Sn2PbBr2F4 in C2/m, monoclinic was studied in vdW-DF-cx, where its formation energy equals -1.8 eV per atom. Within DFT-r2SCAN, CrB-type PtHf is found to have a formation energy of -1.2 eV per atom. In experiments on it, the formation enthalpy is -226 kJ/mol, or -1.171 eV/atom (experimental value quoted from Gachon et al.). Fe4Mn2Cs3As6 in Immm, orthorhombic was studied in DFT-r2SCAN, where its formation energy equals -0.5 eV per atom. PtNiZr2 in Amm2, orthorhombic was studied in DFT-r2SCAN, where its formation energy equals -0.8 eV per atom. tetragonal WNiSr2O6 was studied in DFT-r2SCAN, where its formation energy equals -2.6 eV per atom. Al2Sc3Li in P4/nmm, tetragonal was studied in DFT-r2SCAN, where its formation energy equals -0.3 eV per atom. Mg2PbF6 in P4/mmm, tetragonal was studied in DFT-HSE06, where its formation energy equals -3.2 eV per atom. Fe3Ta2Si in P63/mmc, hexagonal was studied in DFT-r2SCAN, where its formation energy equals -0.4 eV per atom. Al2CaO4 in P2/m, monoclinic was studied in DFT-r2SCAN, where its formation energy equals -3.2 eV per atom. As measured, Al2CaO4 (P21/c) has a formation enthalpy of -2327 kJ/mol (298 K). LuLiGeO4 in I-4, tetragonal was studied in DFT-r2SCAN, where its formation energy equals -2.6 eV per atom. La2TeI2 in P-3m1, trigonal was studied in DFT-PBE, where its formation energy equals -1.5 eV per atom. Within r²SCAN+rVV10, Ba(OH)2·2H2O in Pm, monoclinic is found to have a formation energy of -1.5 eV per atom. Within DFT-r2SCAN, IrRhGd2 in Fm-3m, cubic is found to have a formation energy of -0.8 eV per atom. NbLiB3H in Cm, monoclinic (ISPIN = 1) was studied in DFT-r2SCAN, where its formation energy equals -0.4 eV per atom. Within DFT-r2SCAN, ZrHf2UN4 in P-6m2, hexagonal is found to have a formation energy of -1.8 eV per atom. Ra2SrO6 in C2/m, monoclinic was studied in DFT-HSE06, where its formation energy equals -1.8 eV per atom. RhCa3O6 in P21/c, monoclinic was studied in DFT-r2SCAN, where its formation energy equals -2.2 eV per atom. Within DFT-r2SCAN, MnCaN2 in R-3m, rhombohedral is found to have a formation energy of -0.9 eV per atom. YKRb2F6 in R3, rhombohedral was studied in DFT-r2SCAN, where its formation energy equals -3.6 eV per atom. Na2Co2S2Cl in I4/mmm was studied in r²SCAN+rVV10, where its formation energy equals -1.0 eV per atom. Within DFT-PBE, CaKI3 in Cmcm, orthorhombic is found to have a formation energy of -1.6 eV per atom. Within DFT-r2SCAN, Be2Ti5B4 in Imm2, orthorhombic is found to have a formation energy of -0.7 eV per atom. GeReF8 in P4/mbm, tetragonal was studied in r²SCAN+rVV10, where its formation energy equals -2.3 eV per atom. LuMn6Ga2Sn4 in P6/mmm was studied in DFT-r2SCAN, where its formation energy equals -0.2 eV per atom. Within DFT-r2SCAN, LiCsP2O6 in I-42m, tetragonal is found to have a formation energy of -2.4 eV per atom. Within HSEsol, TlAl3Te5 in Cm is found to have a formation energy of -0.5 eV per atom. Within r²SCAN+U, Co4Ba11O20 in P422, tetragonal is found to have a formation energy of -2.2 eV per atom. Within DFT-r2SCAN, weberite-type AlZnNa2F7 is found to have a formation energy of -3.2 eV per atom. half-Heusler SnRhTa was studied in r²SCAN+rVV10, where its formation energy equals -0.5 eV per atom. Within DFT-PBE, ZrAu2Zn in Fm-3m is found to have a formation energy of -0.5 eV per atom. Within DFT-r2SCAN, TaB2C in Pmma, orthorhombic is found to have a formation energy of 0.0 eV per atom. Within HSEsol, BeAl2Se4 in I-4 is found to have a formation energy of -1.0 eV per atom.